DFT results

GGA-PBEsol gives Cu2IrBa (R-3m) (using the BaNiCu2 cell parameters) an elastic constant C13 of 34.81 GPa, an elastic constant C33 of 127.2 GPa, an elastic constant C44 of 9.58 GPa and a Poisson's ratio (Hill average) of 0.367.

HSE06+D3 predicts that silver tetrachloroaurate (C2/m) (uniaxial [001] strain of +4.5%) has a longest distance from Ag to its first shell of neighbours of 2.696 Å and a mean transverse strain of -1.187 %.

r²SCAN predicts that Pb2Cd3S3Se2 (R3m) has a formation energy of -0.6 eV/atom.

HSE gives manganese dihydride (I4/mmm) (pressure: 5 GPa) (remark: not the ground state) a calculated band gap of 0.0 eV.

HSE03 predicts that Hg3Mn2Hf (P4/mmm) has a calculated band gap of 0.0 eV.

r2SCAN+rVV10 gives MoNb2Hf (Immm) (using the TiNb2Mo cell parameters) a density of states within about 0.2 eV of the Fermi level of 1.001 states/eV per atom and a mean Fermi velocity of 4.575 10⁵ m/s.

r²SCAN gives Rb2PbBr4 (C2/m) a volume of 37 Å³/atom.

HSE gives BaMn2PBi (I4mm) (remark: not the ground state) a calculated band gap of 0.0 eV.

EAM (force field) gives Ni5Pd (P4/mmm) a volume of 12 Å³/atom.

r2SCAN+rVV10 predicts that Sn3WTe2S2Se4 (Pm) has a density of states within about 0.4 eV of the Fermi level of 0.260 states/eV per atom.

r²SCAN predicts that Ga6Co5 (Immm) has a lattice constant a of 4.016 Å, a lattice constant b of 5.576 Å, a lattice constant c of 12.04 Å, a density of 8.787 g/cm³, a mean distance to the nearest neighbour of 2.431 Å and a shortest distance from Ga to its first shell of neighbours of 2.420 Å.

MS2 gives Al3InP3Sb (Pmm2) a volume of 24 Å³/atom.

SOGGA11 predicts that chalcopyrite CuBSe2 has a median energy of the optical transitions of 4.359 eV.

r²SCAN predicts that Ag3I2ClBr6 (C2/m) has a calculated smallest direct gap of 0.691 eV.

HSE gives Zn5IrZr (P4/mmm) a density of states within about 0.2 eV of the Fermi level of 0.202 states/eV per atom.

GGA-PBEsol predicts that Al4Pt2Mo2Ti (C222) (pressure: 4 GPa) has a volume of 15 Å³/atom.

r2SCAN0 gives scheelite-type yttrium orthovanadate a calculated band gap of 5.5 eV. When YVO4 (I41/amd) is measured, the optical gap is 4.0 eV (absorption edge, approximate).

HSE predicts that Zr2Hf2C3O (R-3m) (pressure: 10 GPa) has a calculated band gap of 0.0 eV.

GFN1-xTB (tight binding) gives hcp ruthenium (under biaxial strain of -1.6% in the (0001) plane) an energy relative to the unstrained cell of 11.44 meV/atom and a mean in-plane stress, positive in tension of -8.679 GPa.

rMGGAC predicts that C4H11NO2S (Pmn2_1) (+3.38% shear deformation between [100] and [001]) has a calculated smallest direct gap of 7.601 eV.

SevenNet-0 (machine-learned potential) gives Mn3Se4 (Fd-3m) (remark: not the ground state) a formation energy of -0.4 eV/atom.

EV93 predicts that roquesite (copper indium sulfide) (pressure: 1.5 GPa) has a calculated smallest direct gap of 0.600 eV. In experiments on CuInS2 (I-42d) at ambient pressure, the band gap is 1.56 eV (powder, optical transmission).

PET-OMat-S (machine-learned potential) predicts that Cd3Mg3SSe5 (P3m1) has a volume of 28 Å³/atom.

GGA-PBEsol gives CuAg3S2 (I4_1/a) (under biaxial strain of -1.6% in the (001) plane) a hole mass (harmonic mean over directions) of 0.518 m_e, a median energy of the optical transitions of 3.228 eV, an energy relative to the unstrained cell of 0.809 meV/atom and a mean in-plane stress, positive in tension of -0.355 GPa.

AM05 predicts that Zn2CsI5 (C2) (remark: doubtful: it includes the strain energy of another functional's geometry) has a formation energy of -0.9 eV/atom.

HSE predicts that Ga2AgS3I (Cm) has a calculated smallest direct gap of 2.214 eV.

HSE gives Al2Cu4Ir (R-3m) a density of states within about 0.2 eV of the Fermi level of 0.273 states/eV per atom.

rVV10 gives C2H12N12O4 (C2/c) a mean electron effective mass of 8.12 m_e.

HSE12s+SOC predicts that Pb2LiKS3 (Cm) has a mean electron effective mass of 0.51 m_e.

GGA-PBEsol predicts that indium bismuthide (P4/nmm) (uniaxial [110] strain of -1%) (remark: doubtful: it relaxed to a cell whose proportions differ from the given one's by over 8%) has a density of states within about 0.2 eV of the Fermi level of 0.266 states/eV per atom, a mean Fermi velocity of 6.663 10⁵ m/s, an energy relative to the unstrained cell of 0.631 meV/atom and a uniaxial stress, positive in tension of -0.584 GPa.

PET-MAD-S 1.6 (machine-learned potential) gives U3Si (I4/mcm) (+2.4% biaxial strain in the (100) plane) a volume of 19 Å³/atom. Experiment gives unstrained U3Si (I4/mcm) a volume of 19.77 Å³/atom (diffraction).

BLYP predicts that Al2Ga2AsSb3 (Fmm2) has a formation energy of -0.4 eV/atom.